Simulation summary

Q: What does GGA-PBE give for silicon dioxide (space group P6$_{3}$22, no. 182) (+2.4% biaxial strain parallel to (10$\bar{1}$0))?
A: The elastic strain energy is 10.34 meV per atom and the average in-plane normal stress (+ tensile, − compressive) is 4.197 GPa.

Q: What does PW91 give for Ag2TaNbO6 (space group R-3)?
A: The conduction-band effective mass is 0.45 m_e.

Task: estimate the GGA-PBE result for NaLaHf$_{2}$Te$_{6}$ (space group Amm2, no. 38).
Answer: ρ 5.888 g cm⁻³, nearest-neighbor distance averaged over all atoms 2.887 Å, cell length a 11.18 Å, lattice parameter b 7.805 Å, unit-cell parameter c 8.302 Å and ⟨d$_{NN}$⟩ (Te site, 2-fold coordination) 2.846 Å

In experiments on unstrained ZnGeN2 (Pna21), the highest zone-centre phonon is 785.9 cm⁻¹ (single crystal, polarized micro-Raman).
Task: estimate the SevenNet-l3i5 (machine-learned potential) result for zinc germanium dinitride (space group R3m, no. 160) (shear strain of +2.25% between the [11$\bar{2}$0] and [1$\bar{1}$00] directions) (remark: without LO-TO splitting).
Answer: ω$_{max}$(Γ) 755 cm⁻¹

Task: estimate the GGA-PBEsol result for TiNb$_{3}$O$_{8}$ (space group Immm, no. 71) (pressurized to 8 GPa).
Answer: density of states within about 0.4 eV of the Fermi energy 0.508 states/eV per atom

Q: What does GGA-PBE give for ScFe$_{3}$Mn$_{3}$Sn$_{6}$ (space group P6mm, no. 183) (+1.5% biaxial strain parallel to (0001))?
A: The magnetization M is 1.09 μB per atom.

Task: estimate the MS2 result for simple cubic elemental bismuth (space group Pm$\bar{3}$m, no. 221).
Answer: density of states within about 0.2 eV of the Fermi energy 0.557 states/eV per atom and mean Fermi speed 16.73 10⁵ m/s

Q: What does GGA-PBE give for Ta$_{5}$Al$_{2}$C$_{3}$ (space group R$\bar{3}$m, no. 166) (+2% biaxial strain parallel to (0001))?
A: The mean atomic volume is 14.2 Å^3/atom.

Task: estimate the MACE-MPA-0 (machine-learned potential) result for Ba$_{3}$CaN$_{2}$O (space group P4/mmm, no. 123).
Answer: bulk elastic modulus 49 GPa

Experimentally, VN (B1 rock-salt, Fm-3m) has a density of 6.04 g/cm³ (directly measured, not X-ray).
Q: What does GGA-PBE give for vanadium mononitride (space group P6$_{3}$/mmc, no. 194) (initial space group P63/mmc)?
A: The cell length a is 2.751 Å, the unit-cell parameter c is 10.59 Å, the ρ is 6.215 g cm⁻³, the nearest-neighbor distance averaged over all atoms is 2.064 Å and the minimum pair distance r$_{min}$ around V sites is 2.060 Å.

Q: What does HSE give for a sheet of SbOBr?
A: The calculated band gap is 2.57 eV.

Q: What does revPBE give for Al$_{3}$PAs$_{2}$ (space group Imm2, no. 44)?
A: The formation energy from the elements is -0.55 eV per atom.

Task: estimate the GGA-PBEsol result for WMo$_{2}$N$_{3}$ (space group C2/m, no. 12).
Answer: shortest W–X distance (X in the first shell) 2.147 Å and largest W–ligand distance in the first coordination shell 2.160 Å

Q: What does GGA-PBE give for SiGe7 (space group Amm2)?
A: The ρ is 4.742 g cm⁻³, the nearest-neighbor distance averaged over all atoms is 2.464 Å, the cell length a is 4.055 Å, the lattice parameter b is 8.105 Å, the unit-cell parameter c is 11.43 Å and the ⟨d$_{NN}$⟩ (Si site, 4-fold coordination) is 2.453 Å.

Task: estimate the r2SCAN+rVV10 result for BiTaC$_{2}$ (space group P3m1, no. 156) (with the lattice vectors of BiVC$_{2}$).
Answer: density of states within about 0.2 eV of the Fermi energy 0.338 states/eV per atom

Q: What does PET-OMAD-S (machine-learned potential) give for Ta3WC2N2 (space group Cm)?
A: The formation energy from the elements is -0.80 eV per atom.

Task: estimate the GGA-PBE result for YScAl$_{2}$O$_{6}$ (space group I$\bar{4}$2m, no. 121).
Answer: ρ 4.734 g cm⁻³, nearest-neighbor distance averaged over all atoms 1.953 Å, cell length a 5.206 Å, unit-cell parameter c 7.348 Å and ⟨d$_{NN}$⟩ (Sc site, 4-fold coordination) 2.188 Å

Q: What does PBE+D3(BJ) give for Sn2S2SeTe (space group P3m1) (+1.12% shear strain between [11-20] and [1-100])?
A: The nearest-neighbor distance averaged over all atoms is 2.689 Å, the shortest Te–X distance (X in the first shell) is 2.919 Å and the largest Te–ligand distance in the first coordination shell is 2.923 Å.

Q: What does GGA-PBEsol give for CoNiSi$_{4}$ (space group P4/mmm, no. 123) (-3% biaxial strain parallel to (001)) (remark: doubtful)?
A: The elastic strain energy is 16.42 meV per atom.

Q: What does HSE06@PBE give for RbO (space group P-62m) (on the lattice of KO)?
A: The calculated min. direct gap is 4.321 eV.

Task: estimate the GGA-PBE result for ordered Si$_{1.5}$Ge$_{1.5}$P$_{4}$ (space group Pm, no. 6).
Answer: density of states within about 0.4 eV of the Fermi energy 0.207 states/eV per atom

Task: estimate the GGA-PBEsol result for lead zirconate titanate 50/50 (space group P4/mmm, no. 123).
Answer: calculated band gap 2.20 eV

Task: estimate the GGA-PBEsol result for ordered Ta$_{0.5}$Nb$_{0.5}$N (space group P$\bar{6}$, no. 174).
Answer: cell length a 5.185 Å, unit-cell parameter c 5.780 Å, ρ 11.17 g cm⁻³, nearest-neighbor distance averaged over all atoms 2.073 Å, shortest Nb–X distance (X in the first shell) 2.154 Å and largest Nb–ligand distance in the first coordination shell 2.160 Å

Q: What does PET-OMat-S (machine-learned potential) give for CrMoO6 (space group P4/mmm) (at 7.5 GPa)?
A: The mean atomic volume is 12.8 Å^3/atom.